r2SCAN+rVV10 run on Al2CS in I-42d finished: formation energy = -0.72 eV per atom
r2SCAN+U run on beta′-NiLiPO4 finished: volume = 9.6 Å³ per atom [lab value: NiLiPO4 (Pnma): volume 9.81 Å³/atom (diffraction)]
r2SCAN meta-GGA run on RuMg2O4 in P4122 finished: density = 4.69 g/cm³, energy above competing phases = 35 meV/atom, cohesive energy = 5.19 eV/atom
r2SCAN meta-GGA run on (110)-oriented Mn2ScB2 surface in I4/mmm finished: surface energy = 2.32 J/m²
r2SCAN meta-GGA run on layered RhLiO2 in R-3m finished: net magnetic moment = 0.00 μB per atom
diffusion Monte Carlo on cohesion (with LDA's fixed nodes) run on Mg2Cs3F7 in I4/mmm finished: cohesive energy by diffusion Monte Carlo = 4.38 eV per atom
HSE06 hybrid DFT run on NaPt3O6 in Cmmm finished: calculated band gap = 0.00 eV
r2SCAN meta-GGA run on (110)-oriented GaMnFe2 surface in Immm finished: work function = 4.01 eV
r2SCAN+U run on Ta2Fe4O9 in Cc finished: largest atomic moment = 3.43 μB, magnetisation = 0.00 T, lead of parallel spins over the best other order = -11 meV per magnetic atom
r2SCAN meta-GGA run on FeV12Si3 in Pmmm finished: calculated band gap = 0.00 eV
r2SCAN meta-GGA run on (210)-oriented Cu4HfSi2 surface in P42/mnm finished: surface energy = 1.85 J/m²
r2SCAN meta-GGA run on Co3LaGeC in P6/mmm, without spin polarization finished: bulk modulus = 182 GPa